Within DFT (r2SCAN), CrTi4N5 [R-3m, #166] is found to have a DOS within ~0.2 eV of EF of 0.395 states/eV per atom, a spin polarization ratio near the Fermi energy of -9.23 % and a maximum atom-resolved spin moment of 2.572 μ_B.
Within DFT (PBE), CdPtLi2 [F-43m, #216] is found to have a DOS within ~0.2 eV of EF of 0.314 states/eV per atom, a mean Fermi speed of 7.629 10⁵ m/s, a Voigt–Reuss–Hill shear modulus of 11.71 GPa, an isotropic Young's modulus in the Voigt–Reuss–Hill (VRH) scheme of 33.17 GPa, a C11 of 67.73 GPa and a C12 of 65.35 GPa.
Within DFT (PBEsol), CoNiCu [P3m1] (-3% uniaxial strain along [1-100], other dimensions held) is found to have a DOS within ~0.2 eV of EF of 1.073 states/eV per atom, a mean Fermi speed of 3.040 10⁵ m/s, a spin polarization ratio near the Fermi energy of -67.25 % and a maximum atom-resolved spin moment of 1.594 μ_B.
Within DFT (PBE), Heusler InNi2Mg [Fm-3m, #225] is found to have a DOS within ~0.2 eV of EF of 0.613 states/eV per atom and a mean Fermi speed of 5.662 10⁵ m/s.
Within DFT (PBE), hcp Ni [P63/mmc] is found to have a DOS within ~0.2 eV of EF of 1.941 states/eV per atom, a spin polarization ratio near the Fermi energy of -82.97 % and a maximum atom-resolved spin moment of 0.678 μ_B. Experimentally, Ni (Fm-3m) has an ordered moment of 0.62 μB (for Ni, neutron scattering).
Sb2GaP2As [P3m1, #156] was studied in DFT (PBEsol), where its DOS within ~0.2 eV of EF equals 0.263 states/eV per atom.
NiCo2Mo2 [I4/mmm, #139] (under biaxial strain of +2.25% in the (110) plane) was studied in DFT (LDA), where its DOS within ~0.2 eV of EF equals 1.256 states/eV per atom, its spin polarization ratio near the Fermi energy equals -47.19 % and its maximum atom-resolved spin moment equals 0.982 μ_B.
Within DFT (r2SCAN), Pt3Se4Te2 [C2/m, #12] (under an applied pressure of 1.5 GPa) (remark: doubtful) is found to have a DOS within ~0.2 eV of EF of 0.268 states/eV per atom.
In2Pd2AgAu [P-6m2, #187] (lattice fixed to that of AuAgCu2In2) was studied in DFT (PBE) (remark: doubtful), where its DOS within ~0.2 eV of EF equals 0.354 states/eV per atom.
Within revPBE, WSiC2 [P3m1, #156] is found to have a DOS within ~0.2 eV of EF of 0.339 states/eV per atom.
NbTa2Si6 [C222, #21] (under biaxial strain of -2% in the (001) plane) was studied in BLYP, where its DOS within ~0.2 eV of EF equals 0.361 states/eV per atom.
AlIrCoTi [Pmmm, #47] (under biaxial strain of +1% in the (010) plane) was studied in DFT (PBE), where its DOS within ~0.2 eV of EF equals 0.521 states/eV per atom, its mean Fermi speed equals 3.745 10⁵ m/s and its mean in-plane stress σ∥ (positive = tensile) equals 3.190 GPa.
Within DFT (PBE), WC-type niobium(III) nitride [P-6m2, #187] is found to have a DOS within ~0.2 eV of EF of 0.113 states/eV per atom and a total energy with respect to the NaCl-type structure of -173.9 meV per atom.
Within DFT (PBEsol), Cd2SSe [P4/nmm] (remark: doubtful) is found to have a DOS within ~0.2 eV of EF of 0.114 states/eV per atom.
LuNbO2Se2 [P-4m2] was studied in r2SCAN+rVV10 (remark: doubtful), where its DOS within ~0.2 eV of EF equals 0.268 states/eV per atom.
Within revPBE, ordered Cd0.5Zn0.5O [P4/mmm, #123] (remark: doubtful) is found to have a DOS within ~0.2 eV of EF of 0.040 states/eV per atom.
PdCo2Ni [P21/m] was studied in rSCAN, where its DOS within ~0.2 eV of EF equals 0.769 states/eV per atom, its spin polarization ratio near the Fermi energy equals -64.91 % and its maximum atom-resolved spin moment equals 1.939 μ_B.
Sb2IrCoO6 [P4mm] was studied in rev-vdW-DF2, where its DOS within ~0.2 eV of EF equals 0.703 states/eV per atom, its spin polarization ratio near the Fermi energy equals -40.11 % and its maximum atom-resolved spin moment equals 2.064 μ_B.
VReS2Te2 [P-6m2] (+1% biaxial strain in the (0001) plane) was studied in DFT (LDA), where its DOS within ~0.2 eV of EF equals 0.589 states/eV per atom.
Within DFT (LDA), GeReSe4 [P3m1, #156] (under an applied pressure of 0.5 GPa) is found to have a DOS within ~0.2 eV of EF of 0.677 states/eV per atom, a spin polarization ratio near the Fermi energy of 42.56 % and a maximum atom-resolved spin moment of 0.564 μ_B.
Ir3LaSi2 [P6/mmm, #191] (-3% equibiaxial strain in (0001), other strain components zero) was studied in rVV10 (remark: doubtful), where its DOS within ~0.2 eV of EF equals 0.331 states/eV per atom.
A free-standing 2D crystal of Fe2SbPSe6 (strained +3% along both in-plane axes) was studied in DFT (PBEsol), where its DOS within ~0.2 eV of EF equals 0.786 states/eV per atom, its spin polarization ratio near the Fermi energy equals -77.87 %, its maximum atom-resolved spin moment equals 0.820 μ_B, its strain energy equals 17.45 meV per atom and its avg. in-plane σ2D (tension > 0) equals 2.636 N/m.
Within DFT (PBEsol), Mo2Ni [Fm-3m, #225] is found to have a DOS within ~0.2 eV of EF of 1.269 states/eV per atom and a mean Fermi speed of 3.647 10⁵ m/s.
Within rSCAN, Ti2ZrSi2Ge [Cmmm, #65] (uniaxial ε_[100] = +1.5%, ε⊥ = 0) is found to have a DOS within ~0.2 eV of EF of 0.501 states/eV per atom, a strain energy of 2.537 meV per atom and a uniaxial stress (tension positive) of 3.293 GPa.